First-principles data

When zinc-blende CdTe in F-43m (-1% biaxial strain in the (110) plane) is calculated with GGA-PBEsol, the density is 5.862 g/cm^3, the avg. NN distance rNN is 2.803 Å, the shortest center-to-vertex distance in the Cd coordination polyhedron is 2.803 Å, the d_max from Cd to its first coordination shell is 2.809 Å and the εzz (z normal to the (110) plane) is 0.949 %. As measured, unstrained CdTe (F-43m) has a density of 5.85 g/cm³ (300 K). When cubic Na₃Sb is calculated with GGA-PBEsol, the direction-averaged hole mass mh (harmonic mean) is 0.153 m₀, the shear modulus (VRH average) is 11.87 GPa, the Hill Young's modulus EH is 30.35 GPa, the stiffness matrix element C11 is 27.08 GPa and the stiffness matrix element C12 is 20.80 GPa. We ran GGA-PBEsol on zirconium tungsten aluminum carbide (ZrWAlC) in P6₃mc and found that its room-temperature resistivity is 33.7 μΩ cm. When scandium indium aluminum nitride (ScInAlN₃) in P3m1 is calculated with MACE-MPA-0 (machine-learned potential), the shear modulus (VRH average) is 109.3 GPa, the Hill Young's modulus EH is 278.5 GPa, the stiffness matrix element C11 is 376.0 GPa, the stiffness matrix element C12 is 145.1 GPa, the stiffness matrix element C13 is 101.9 GPa and the stiffness matrix element C33 is 395.0 GPa. We ran GGA-PBEsol on intermetallic AuAg₂Cd in P3̄m1 and found that its ΔHf is -0.04 eV atom⁻¹. We ran GGA-PBEsol on ε-TiH₂ in I4/mmm (P = 2.5 GPa) and found that its room-temperature resistivity is 21.7 μΩ cm. When TiH2 (Fm-3m) at ambient pressure is measured, the resistivity is 71 μΩ cm (polycrystal, 298 K, AC impedance at 10 Hz). When indium gallium nitride (InGaN₂) in R3̄m (+1% uniaxial deformation along [0001]) is calculated with SevenNet-l3i5 (machine-learned potential), the volume per atom is 11.5 Å^3/atom. We ran PET-OMAD-S (machine-learned potential) on chalcopyrite CdSiAs2 in I-42d (remark: without LO-TO splitting) and found that its highest Γ-point phonon frequency is 378 cm⁻¹. We ran PET-OMAD-S (machine-learned potential) on Al3As2Sb in I-4m2 and found that its bulk modulus B is 60 GPa. When silver indium oxide (AgInO₂) in P6₃/mmc (in the AgGaO₂ lattice) is calculated with r2SCAN0, the calculated lowest direct bandgap is 4.307 eV. In the lab, unstrained AgInO2 (3-layer polytype, R-3m) shows a smallest direct gap of 3.0 eV (powder, diffuse reflectance). We ran GGA-PBEsol on Pt2Si in I4/mmm (+2.25% shear strain between [100] and [001]) and found that its avg. NN distance rNN is 2.441 Å, its shortest center-to-vertex distance in the Pt coordination polyhedron is 2.441 Å and its d_max from Pt to its first coordination shell is 2.971 Å. We ran PET-OMAD-S (machine-learned potential) on GaInBP₃ in P3m1 and found that its stiffness matrix element C44 is 24.08 GPa, its VRH Poisson's ratio is 0.319, its estimated Vickers hardness (empirical correlation) is 5.294 GPa, its polycrystalline P-wave velocity is 5.554 km s⁻¹, its vt (polycrystal) is 2.865 km s⁻¹ and its θD from elastic constants is 360.0 K. When GaBP₂ in P3m1 ((0001) biaxial strain, ε = +1.2%) is calculated with DFT-LDA (remark: doubtful: the gap is so narrow that the bands may be inverted), the direction-averaged hole mass mh (harmonic mean) is 0.318 m₀. We ran HSE on sodium platinum hydride (Na₂PtH₄) in I4/mmm ((001) biaxial strain, ε = +1%) and found that its calculated electronic band gap is 3.26 eV. When intermetallic Ti₂CuAg in P4/mmm is calculated with r²SCAN (remark: doubtful), the room-temperature resistivity is 32.0 μΩ cm. When alpha′-Ag₃In in Pm3̄m is calculated with r²SCAN, the density of states N(E) averaged over approximately EF ± 0.2 eV is 0.283 states/eV per atom, the Fermi-surface average of vF is 12.99 10⁵ m/s, the ħω_p (directional average) is 8.565 eV and the directionally averaged resistivity–mean free path product is 9.162 10⁻¹⁶ Ω m².